r²SCAN predicts that Ti2VSi2 (P4/mbm) (-0.5% uniaxial strain along [110]) has a volume per atom of 14.4 Å^3/atom.

HSE06 predicts that Ag2ZnBr4 (I-4) has a volume per atom of 31.2 Å^3/atom.

PBEsol gives Ta4WRu (P4/mmm) a volume per atom of 16.5 Å^3/atom.

PET-OMat-S (machine-learned potential) gives Sc2RuPt (P4/mmm) a volume per atom of 17.2 Å^3/atom.

PBE0-1/3 predicts that 1T-Li2NiO2 has a volume per atom of 8.2 Å^3/atom. In experiments on Li2NiO2 (Immm), the volume is 9.39 Å³/atom (diffraction).

MACE-MPA-0 (machine-learned potential) predicts that Hf3TaC4 (Cmmm) has a volume per atom of 12.1 Å^3/atom.

PBEsol gives GaAlNP (R3m) (at 6 GPa) a volume per atom of 14.7 Å^3/atom.

PET-MAD-S 1.6+D3(BJ) (machine-learned potential) predicts that Rb2PdF3I (Amm2) has a volume per atom of 22.8 Å^3/atom.

r²SCAN gives VO2 (Fm-3m) a volume per atom of 8.7 Å^3/atom. Experiment gives VO2 (P21/c) a volume of 9.84 Å³/atom (diffraction).

MS0 predicts that zinc-blende InN (+1.2% uniaxial strain along [111]) has a volume per atom of 15.8 Å^3/atom. Measurements on unstrained InN (P63mc) find a volume of 15.39 Å³/atom (diffraction).

HSE06 gives CuSn2GaO4 (C2/m) (+2% uniaxial strain along [001]) a volume per atom of 14.6 Å^3/atom.

r²SCAN gives ordered Ga0.2In0.8N (Imm2) a volume per atom of 14.7 Å^3/atom.

rMS-RPBEl gives In3NPAs (P3m1) (at 1 GPa) a volume per atom of 23.2 Å^3/atom.

PET-MAD-S 1.6 (machine-learned potential) predicts that ZrTa2MoB4 (Pmm2) has a volume per atom of 11.5 Å^3/atom.

HSE12s predicts that Ni2In (Fd-3m) has a volume per atom of 13.5 Å^3/atom. As measured, Ni2In (P63/mmc) has a volume of 12.97 Å³/atom (diffraction).

PET-MAD-S 1.6 (machine-learned potential) predicts that RbLiGeF6 (P312) has a volume per atom of 15.4 Å^3/atom.

rMS-RPBEl predicts that ScCoFeGe2 (I-4m2) has a volume per atom of 14.8 Å^3/atom.

MACE-MPA-0 (machine-learned potential) predicts that BaTe3 (P-421m) has a volume per atom of 36.8 Å^3/atom.

MS1 predicts that CsKLi2ZrTe4 (P2) has a volume per atom of 38.1 Å^3/atom.

PBEsol gives Cu3BS4 (I-42m) a volume per atom of 15.3 Å^3/atom.

r²SCAN gives ScZn2SbO6 (R3) a volume per atom of 11.1 Å^3/atom.

MACE-MPA-0 (machine-learned potential) gives Mg2ZnCo2O5 (Imm2) a volume per atom of 12.4 Å^3/atom.

r²SCAN gives TaTiSiC3 (P3m1) a volume per atom of 12.5 Å^3/atom.

r²SCAN gives HfTiCN (P-6m2) a volume per atom of 11.0 Å^3/atom.